In the lab, Ni (Fm-3m) shows a C12 of 154.8 GPa (single crystal, 4 K, 10 MHz pulse-echo), a Poisson's ratio of 0.31 (polycrystal, 295 K) and a longitudinal speed of sound of 6.04 km/s (polycrystal, 295 K). With PBEsol, we obtain for Ni (remark: doubtful) an elastic constant C12 of 185.3 GPa, a Poisson's ratio (Hill average) of 0.294 and a longitudinal speed of sound in a polycrystal of 6.366 km/s.